Task: estimate the r2SCAN result for VRuCo<sub>2</sub> (P4/mmm).
Answer: cell length a 3.562 Å, lattice constant c 3.632 Å, ρ<sub>calc</sub> 9.724 g/cm³ and mean NN distance 2.519 Å

Task: estimate the r2SCAN result for ZnHg2S3 (Cc).
Answer: atomic volume 24 A^3/atom

Q: What does vdW-DF-cx give for Hg<sub>2</sub>Zn<sub>4</sub>S<sub>5</sub>Se (R3m)?
A: The atomic volume is 22 A^3/atom.

Q: What does PET-OMat-S (machine-learned potential) give for Sc<sub>2</sub>HfN<sub>3</sub> (P-3m1)?
A: The minimum optical phonon frequency ω<sub>min</sub> at the Γ point (imaginary modes negative) is 135.0 cm-1.

Task: estimate the HSE06 result for PbGe2 (I41/amd).
Answer: density of states within about 0.2 eV of the Fermi energy 0.108 states/eV per atom

Q: What does PET-OMat-S (machine-learned potential) give for CaCu<sub>2</sub>Sn (P4/mmm)?
A: The elastic stiffness constant C<sub>44</sub> is 27.36 GPa, the Voigt-Reuss-Hill Poisson ratio ν<sub>VRH</sub> is 0.299, the aggregate compressional wave velocity V<sub>P</sub> is 3.917 km/s, the shear sound speed (polycrystalline) is 2.097 km/s and the θ<sub>D</sub> from the mean sound velocity is 259.1 K.

Q: What does r2SCAN give for InGa<sub>4</sub>AlAs<sub>6</sub> (P3m1) (remark: without LO-TO splitting)?
A: The maximum zone-center phonon frequency (no LO-TO splitting) is 370 cm-1.

Task: estimate the DD-RSH-CAM result for chalcostibite CuSbS2 (Pnma) (-1% uniaxial strain along [001]).
Answer: calculated direct gap E<sub>g</sub>,dir 1.697 eV
Experimentally, unstrained CuSbS2 (Pnma) has a smallest direct gap of 1.45 eV (powder, diffuse reflectance).

Task: estimate the PBEsol result for InAl<sub>3</sub>N<sub>4</sub> (Pm).
Answer: atomic volume 12 A^3/atom

Q: What does r²SCAN+D3(BJ)-ATM+SOC give for 3R-LaCuO<sub>2</sub> ((0001) in-plane biaxial strain of -1.2%)?
A: The strain energy is 2.841 meV/atom and the average of the two in-plane principal stresses (tension taken as positive) is -2.134 GPa.

Q: What does HSEsol give for cesium dibromoiodide (R-3m)?
A: The minimum optical phonon frequency ω<sub>min</sub> at the Γ point (imaginary modes negative) is 36.66 cm-1.

Q: What does HSE06 give for Cu<sub>3</sub>PTe<sub>4</sub> (P-43m)?
A: The calculated VBM–CBM gap is 0.0 eV.

Q: What does PBEsol give for Hf<sub>2</sub>CuPd (Fm-3m)?
A: The minimum optical phonon frequency ω<sub>min</sub> at the Γ point (imaginary modes negative) is 81.88 cm-1.

Task: estimate the HSE06 result for Ag<sub>2</sub>In<sub>2</sub>SnSb (P-4m2).
Answer: calculated VBM–CBM gap 0.0 eV

Task: estimate the HSE06 result for hcp nickel (remark: doubtful: the cell isn't fully relaxed).
Answer: minimum optical phonon frequency ω<sub>min</sub> at the Γ point (imaginary modes negative) -186.8 cm-1

Q: What does PET-OMat-S (machine-learned potential) give for Hf<sub>2</sub>LiIn (P4/mmm)?
A: The atomic volume is 20 A^3/atom.